Computed values

CsRbIn2O2 in Cm, neutral H_{i}, 36-site supercell by DFT (PBEsol) → net spin magnetisation per cell 1 Bohr magnetons, maximum local spin moment 0.091 Bohr magnetons
CuAl2-type dichromium boride by HSE06 hybrid DFT → mean density of states in a window of roughly ±0.2 eV centred on E_F 0.394 states/eV per atom
NaNpCO5 in Pmn2_1, neutral V_{O} (site 1 of 4), 32-site supercell by r2SCAN meta-GGA → net spin magnetisation per cell 8 Bohr magnetons, maximum local spin moment 2.160 Bohr magnetons
t-lanthanum niobate(101) surface, 9.7 Å thick film by HSE06 hybrid DFT → average nearest-neighbour interatomic distance 1.934 angstrom, slab thickness between the outermost nuclei 8.759 angstrom, smallest interatomic separation 1.807 angstrom
Au2Ag in I4/mmm by r2SCAN meta-GGA → a 2.904 angstrom, lattice constant c 12.40 angstrom, volumetric mass density 15.93 g/cc, average nearest-neighbour interatomic distance 2.904 angstrom, smallest interatomic separation 2.904 angstrom
W2MoVO8(010) surface in Cmmm, 10.2 Å thick film by DFT (PBEsol) (remark: doubtful) → mean density of states in a window of roughly ±0.2 eV centred on E_F 0.406 states/eV per atom, spin polarisation of the electronic states near the Fermi level -0.16 %, maximum local spin moment 1.020 Bohr magnetons
manganese pyrovanadate (Mn2V2O7) in P-1 by r2SCAN meta-GGA → maximum local spin moment 4.161 Bohr magnetons; vs experimental value: Mn2V2O7 (alpha, triclinic, P-1): ordered moment = 5.19 μB (single crystal, for Mn, 4 K, single-crystal neutron diffraction refinement)
TlCdInBr6(11-20) surface in P312, 7.0 Å thick film by HSE06 hybrid DFT → surface energy σ 0.06 J m-2
Hf6Zr2N in Fm-3m, W_{Hf}, substituted fraction x = 1/24 by DFT (PBEsol) → substitution energy 1.20 eV
Mg2TiIr5B2 in P4/mbm, N_{B}, substituted fraction x = 1/8 by r2SCAN meta-GGA → mean density of states in a window of roughly ±0.4 eV centred on E_F 0.196 states/eV per atom
Hf2TaS3Se3 in R3 by rVV10 → cell volume per atom 23.1 Å^3/atom
W4AlSe8 in F-43m, Br_{Se} (4-fold site), substituted fraction x = 1/16 by DFT (PBEsol) → substitution energy 0.43 eV
LaPtAuAl2(100) surface in P4/nmm, 4.4 Å thick film by PET-OMAD-S (machine-learned potential) → surface energy σ 1.10 J m-2
AcCN2F(010) surface in P2_1/m, 10.3 Å thick film by r2SCAN meta-GGA → EA 0.79 eV
AgNiPtO4 in Imma, neutral V_{Ni}, 28-atom cell, μ_i = μ_i(pure element) by BEEF-vdW (remark: doubtful: it includes the strain energy of another functional's geometry) → formation energy E_f 3.26 eV
HgZn4S2Te3(010) surface in Cm, 8.3 Å thick film by HISS+SOC → ionisation energy 6.05 eV